Simulation summary

FeNi$_3$S$_4$, two-dimensional crystal
functional: PBE
calculated band-gap energy: 0.00 eV

Sr$_6$AlInN$_6$ in P-6
functional: B3LYP
calculated band-gap energy: 1.84 eV

PdPtAs$_4$ in P2$_1$/c
functional: optB88-vdW
calculated band-gap energy: 0.00 eV

Ga3PAs2 in P3m1, (11-20) surface, 5.9 Å film
functional: PBE
calculated band-gap energy: 0.28 eV

SbBiSeTe$_2$ in R3m
functional: HSE06@PBE
remark: doubtful: the gap is so narrow that the bands may be crossed or inverted
calculated band-gap energy: 0.04 eV

SnGe$_2$Si$_5$ in Cm
functional: r²SCAN
calculated band-gap energy: 0.56 eV

low cristobalite (silicon dioxide), (100) surface plane, 10.1 Å thin film
functional: HSE06@PBE
calculated band-gap energy: 4.25 eV
experimental value: bulk SiO2 (quartz, P3121): band gap = 9.0 eV (approximate)

Sb$_2$Te$_3$ (antimony(III) telluride) in R-3m, two-dimensional crystal, 3L
functional: HSE06
calculated band-gap energy: 0.43 eV
experimental value: bulk Sb2Te3 (R-3m): band gap = 0.3 eV (300 K)

PtS$_2$ (platinum(IV) sulfide) in P-3m1, two-dimensional crystal, 4L
functional: HSE06
calculated band-gap energy: 0.93 eV
experimental value: PtS2 (1T layered, P-3m1): band gap = 1.03 eV (few layers, film, 3.8 nm, 77 K, STS)

LaCuOSe in P4/nmm
functional: HSE03
calculated band-gap energy: 2.49 eV
experimental value: band gap = 2.8 eV (ZrCuSiAs type)

Zn (zinc), (10-10) thin film, thickness of about 12 Å, with substitution of the outermost Zn by Ga
functional: PBEsol
calculated band-gap energy: 0.00 eV

t-lanthanum niobate
functional: PBEsol
calculated band-gap energy: 3.99 eV
experimental value: LaNbO4 (monoclinic fergusonite, C2/c): band gap = 4.35 eV (powder, UV-vis diffuse reflectance)